Within HSEsol, Mo₄Rh₅Zn (space group P4/mmm) is found to have a calculated electronic band gap of 0.0 eV.

Within PBE0@PBE, the (001) surface of TaNO (space group C2/m) (12.8 Å film) is found to have a calculated electronic band gap of 3.7 eV. Experimentally, bulk TaNO (C2/m) has an optical gap of 2.15 eV (roughly, at an unstated temperature).

Co₃Ru₃Ge₂Si (space group P6̄2m) was studied in PET-OMat-S (machine-learned potential), where its cell volume per atom equals 13 Å³ per atom.

Within r2SCAN meta-GGA, a (112̄0) slab of Co₃AgCu₃ (space group R3m) (slab thickness = 6.4 Å) is found to have a surface energy σ of 1.7 J/m².